Simulation summary

tetragonal WO3 (P4/nmm), -4.5% equibiaxial strain in (110) | GGA-PBEsol (remark: without LO-TO splitting) | highest phonon wavenumber at q = 0 (without LO–TO splitting): 1195 cm⁻¹
tetragonal Ta2Mo2GeSi7 (P4mm) | PET-MAD-S 1.6 (machine-learned potential) (remark: without LO-TO splitting) | highest phonon wavenumber at q = 0 (without LO–TO splitting): 407 cm⁻¹
orthorhombic ordered Sn0.75Si0.25O2 (Cmmm) | GGA-PBE (remark: without LO-TO splitting) | highest phonon wavenumber at q = 0 (without LO–TO splitting): 755 cm⁻¹
LuHgAlC2 (P-4m2) | PET-OMAD-S (machine-learned potential) (remark: without LO-TO splitting) | highest phonon wavenumber at q = 0 (without LO–TO splitting): 531 cm⁻¹
hexagonal WS2 (P6_3/mmc), uniaxial ε_[1-100] = +4.5%, ε_⊥ = 0 | GFN1-xTB (tight binding) (remark: without LO-TO splitting) | highest phonon wavenumber at q = 0 (without LO–TO splitting): 435 cm⁻¹; vs experiment: WS2 (P63/mmc): highest zone-centre phonon 438 cm⁻¹ (at 300 K, by infrared reflectance, on a pressed pellet)
chalcopyrite LiInS2 | r2SCAN+D3(BJ) (remark: without LO-TO splitting) | highest phonon wavenumber at q = 0 (without LO–TO splitting): 393 cm⁻¹; vs experiment: LiInS2 (Pna21): highest zone-centre phonon 400 cm⁻¹ (at room temperature, by infrared reflectivity, on a single crystal)
GeTe, sheet | GGA-PBE (remark: without LO-TO splitting) | highest phonon wavenumber at q = 0 (without LO–TO splitting): 196 cm⁻¹
cubic HfSc3N4 (Pm-3m) | r²SCAN (remark: without LO-TO splitting) | highest phonon wavenumber at q = 0 (without LO–TO splitting): 549 cm⁻¹
tetragonal CsN2 (I4/mmm) | GGA-PBE (remark: without LO-TO splitting) | highest phonon wavenumber at q = 0 (without LO–TO splitting): 1836 cm⁻¹
Sn2ZrNbO6 (Pmm2) | MACE-MPA-0 (machine-learned potential) (remark: without LO-TO splitting) | highest phonon wavenumber at q = 0 (without LO–TO splitting): 728 cm⁻¹
α-Co (P6_3/mmc), +2.4% equibiaxial strain in (0001) | MEAM (force field) (remark: without LO-TO splitting) | highest phonon wavenumber at q = 0 (without LO–TO splitting): 269 cm⁻¹
hexagonal Ti3Al3C5 (P6_3/mmc) | GGA-PBEsol (remark: without LO-TO splitting) | highest phonon wavenumber at q = 0 (without LO–TO splitting): 936 cm⁻¹
tetragonal TiO2 (P4_2/mnm), at the lattice parameters of SnO2 | GGA-PBE (remark: without LO-TO splitting) | highest phonon wavenumber at q = 0 (without LO–TO splitting): 602 cm⁻¹; vs experiment: unstrained TiO2 (rutile, P42/mnm): highest zone-centre phonon 826 cm⁻¹ (Raman-active B2g mode)
trigonal Pb3ZrHf2O9 (P-3m1) | MACE-MPA-0 (machine-learned potential) (remark: without LO-TO splitting) | highest phonon wavenumber at q = 0 (without LO–TO splitting): 800 cm⁻¹
orthorhombic SnTiO2Se (Pmm2) | SevenNet-0 (machine-learned potential) (remark: without LO-TO splitting) | highest phonon wavenumber at q = 0 (without LO–TO splitting): 830 cm⁻¹
tetragonal ordered Zr0.5Ti0.5N (P4/mmm), P = 3 GPa | GGA-PBEsol (remark: without LO-TO splitting) | highest phonon wavenumber at q = 0 (without LO–TO splitting): 591 cm⁻¹
rhombohedral InAlCdO4 (R3m) | SevenNet-l3i5 (machine-learned potential) (remark: without LO-TO splitting) | highest phonon wavenumber at q = 0 (without LO–TO splitting): 653 cm⁻¹
Ruddlesden-Popper Sr2TiO4 (I4/mmm) | GGA-PBE (remark: without LO-TO splitting) | highest phonon wavenumber at q = 0 (without LO–TO splitting): 537 cm⁻¹; vs experiment: highest zone-centre phonon 578 cm⁻¹ (powder, Raman)
rock-salt ScN (Fm-3m) | GGA-PBE (remark: without LO-TO splitting) | highest phonon wavenumber at q = 0 (without LO–TO splitting): 282 cm⁻¹; vs experiment: ScN (Fm-3m): highest zone-centre phonon 340.7 cm⁻¹ (film, spectroscopic ellipsometry)
orthorhombic Sr2ZrTiO6 (Amm2) | rigid-ion Morse (force field) (remark: doubtful; without LO-TO splitting) | highest phonon wavenumber at q = 0 (without LO–TO splitting): 963 cm⁻¹
MoSe2, two-dimensional (2D) nanosheet, isotropic in-plane strain of +0.5% | GFN1-xTB (tight binding) (remark: without LO-TO splitting) | highest phonon wavenumber at q = 0 (without LO–TO splitting): 300 cm⁻¹
Ge3Si5 (Cm) | GFN1-xTB (tight binding) (remark: without LO-TO splitting) | highest phonon wavenumber at q = 0 (without LO–TO splitting): 440 cm⁻¹
rutile SnO2, uniaxial ε_[001] = +3%, ε_⊥ = 0 | SevenNet-0 (machine-learned potential) (remark: without LO-TO splitting) | highest phonon wavenumber at q = 0 (without LO–TO splitting): 666 cm⁻¹; vs experiment: unstrained SnO2 (rutile, P42/mnm): highest zone-centre phonon 782 cm⁻¹ (single crystal, B2g, Raman active)
cubic ZrPb (Pm-3m) | PET-OMat-S (machine-learned potential) (remark: without LO-TO splitting) | highest phonon wavenumber at q = 0 (without LO–TO splitting): 134 cm⁻¹